| Crystal | Space group | System | Theory | Volume per atom [Å³/atom] | measured |
|---|---|---|---|---|---|
| cubic AlW3 | Pm-3n, #223 | - | EAM (force field) | 16.8 | - |
| trigonal InSc2N3 | P-3m1, #164 | -3.6% biaxial strain in the (0001) plane | PET-MAD-S 1.6 (machine-learned potential) | 11.1 | - |
| cubic AlCuY2 | Fm-3m, #225 | - | DFT-LDA | 21.1 | - |
| rhombohedral NiSrSi2 | R-3m, #166 | - | r2SCAN meta-GGA | 18.9 | - |
| L12 Pt3Ti | Pm-3m, #221 | -1% uniaxial strain along [111] | LAK | 15.5 | unstrained Pt3Ti (Pm-3m): volume = 14.80 Å³/atom (diffraction) |
| rhombohedral In3Al2As3Bi2 | R3m, #160 | - | PET-OMat-S+D3(BJ) (machine-learned potential) | 29.8 | - |
| Y2Rh3Al | R-3m | - | PET-OMat-S (machine-learned potential) | 18.1 | - |
| orthorhombic Ga5P3Sb2 | Imm2, #44 | - | r2SCAN meta-GGA | 23.4 | - |
| rhombohedral MnV3Ta2 | R-3m, #166 | - | HSE06 hybrid DFT | 14.3 | - |
| tetragonal InAg3Mg4 | P4/mmm, #123 | - | PET-OMAD-S (machine-learned potential) | 18.7 | - |
| triclinic Se4I4Br3Cl | P1, #1 | - | rVV10 | 36.1 | - |
| wurtzite BeO | P63mc | +0.75% biaxial strain in the (11-20) plane | r2SCAN meta-GGA | 7.0 | unstrained BeO (P63mc): volume = 6.90 Å³/atom (diffraction) |